First-principles data

[r2SCAN+rVV10] Ba3P2S8 (P-3m1) (remark: has imaginary modes; without LO-TO splitting): maximum zone-center phonon frequency (no LO-TO splitting) = 599 cm-1
[r2SCAN+rVV10] CrSbSe3 (Pnma) (remark: without LO-TO splitting): maximum zone-center phonon frequency (no LO-TO splitting) = 280 cm-1
[DFT-r2SCAN] BaGdZn3GaO7 (P63mc) (remark: has imaginary modes; without LO-TO splitting): maximum zone-center phonon frequency (no LO-TO splitting) = 687 cm-1
[r2SCAN+rVV10] Sr4BiAsO (I4mm) (remark: without LO-TO splitting): maximum zone-center phonon frequency (no LO-TO splitting) = 320 cm-1
[r2SCAN+U] Mg6NiFeO8 (Pmmm) (remark: without LO-TO splitting): maximum zone-center phonon frequency (no LO-TO splitting) = 614 cm-1
[r2SCAN+U] hübnerite (MnWO4) (remark: without LO-TO splitting): maximum zone-center phonon frequency (no LO-TO splitting) = 872 cm-1 [measured: highest zone-centre phonon = 885 cm⁻¹ (Raman scattering)]
[r2SCAN+U] BaSrCaFeO6 (F-43m) (remark: has imaginary modes; without LO-TO splitting): maximum zone-center phonon frequency (no LO-TO splitting) = 709 cm-1
[DFT-r2SCAN] Ti2Pd3 (Cmcm) (remark: without LO-TO splitting): maximum zone-center phonon frequency (no LO-TO splitting) = 269 cm-1
[r2SCAN+rVV10] β-TeO2 (Pbca) (remark: without LO-TO splitting): maximum zone-center phonon frequency (no LO-TO splitting) = 716 cm-1 [measured: TeO2 (P43212): highest zone-centre phonon = 786 cm⁻¹ (single crystal, 85 K, Raman scattering)]
[r2SCAN+U] NiMnTi2O6 (R3) (remark: without LO-TO splitting): maximum zone-center phonon frequency (no LO-TO splitting) = 695 cm-1
[DFT-r2SCAN] Mg(ClO4)2 (P21/c) (remark: without LO-TO splitting): maximum zone-center phonon frequency (no LO-TO splitting) = 1285 cm-1
[r2SCAN+rVV10] dibasic lead sulfate (Pb3O2(SO4)) (P21/m) (remark: without LO-TO splitting): maximum zone-center phonon frequency (no LO-TO splitting) = 1139 cm-1
[DFT-r2SCAN] MgF2 (I41/amd) (remark: without LO-TO splitting): maximum zone-center phonon frequency (no LO-TO splitting) = 531 cm-1 [measured: MgF2 (P42/mnm): highest zone-centre phonon = 515 cm⁻¹ (polarized Raman scattering at room temperature)]
[DFT-r2SCAN] ZnAuF6 (P21/c) (remark: without LO-TO splitting): maximum zone-center phonon frequency (no LO-TO splitting) = 574 cm-1
[r2SCAN+U] FeInCrF6 (C2) (remark: has imaginary modes; without LO-TO splitting): maximum zone-center phonon frequency (no LO-TO splitting) = 512 cm-1
[DFT-r2SCAN] 3R-CuInO2 (remark: without LO-TO splitting): maximum zone-center phonon frequency (no LO-TO splitting) = 671 cm-1 [measured: highest zone-centre phonon = 678 cm⁻¹ (3-layer polytype, powder, Raman)]